Crystal; Symmetry; measured; Functional; Volume [A^3/atom]
ScPtCu; Pnma; -; r2SCAN meta-GGA; 16.5
Rh2S3; Pbcn; volume = 15.54 Å³/atom (diffraction); r²SCAN+rVV10; 15.6